First-principles data

## TiTaCoAl in Pmmm, +2.25% shear strain between [001] and [100]
DFT-PBE results
calculated energy band gap: 0.0 eV

## dipotassium tritelluride in #62, +1.5% biaxial strain in the (001) plane
DFT-PBEsol results
cell volume per atom: 37 A^3/atom
expt.: unstrained K2Te3 (Pnma): volume 37.70 Å³/atom (diffraction)

## orthorhombic caustic soda, started as P21/m
DFT-PBE results
ρ_calc: 1.956 g cm⁻³
mean nearest-neighbour (NN) spacing: 1.426 Å
unit-cell parameter a: 3.435 Å
lattice parameter c: 3.420 Å
d_min(Na–any atom): 2.332 Å
expt.: density 2.03 g/cm³, a = 3.404 Å (alpha, orthorhombic, 300 K, Cmcm setting, synchrotron powder X-ray diffraction, on the paper's own axes)

## gallium monoarsenide, +1.5% biaxial strain in the (001) plane
optB88-vdW results
cell volume per atom: 24 A^3/atom
expt.: unstrained GaAs (F-43m): volume 22.59 Å³/atom (diffraction)

## AlBNP in #187
PBE+D3(BJ) results
E_form: -0.4 eV per atom

## Ba2ZrGeO6 in #38, on the lattice of Pb2ZrGeO6
r2SCAN+rVV10 results
transverse sound velocity v_t of the polycrystalline aggregate: 3.554 km s⁻¹
Debye temperature (elastic): 493.4 K

## cadmium tin mercury selenide CdSnHg2Se4 in #47
DFT-r2SCAN results
density of electronic states g(E) within roughly 0.2 eV on either side of the Fermi level: 0.188 states/eV per atom

## TaNbW2S8 in Cmmm, +4.5% shear strain between [001] and [100]
PET-OMat-S (machine-learned potential) results
E(ε) − E(0): 8.349 meV/atom
tangential stress: 3.015 GPa

## CdRuPBi in R3m
DFT-PBE results
E_form: 0.0 eV per atom

## InB5N5P in #156
PBE+D3(BJ) results
density of electronic states g(E) within roughly 0.4 eV on either side of the Fermi level: 0.293 states/eV per atom

## Er2Ta3Mn2Co12 intermetallic in #166
DFT-PBE results
E_form: 0.0 eV per atom

## W2S3Te in #164, P3m1 order with 5% unlike pairs
DFT (LDA) results
E_form: -0.7 eV per atom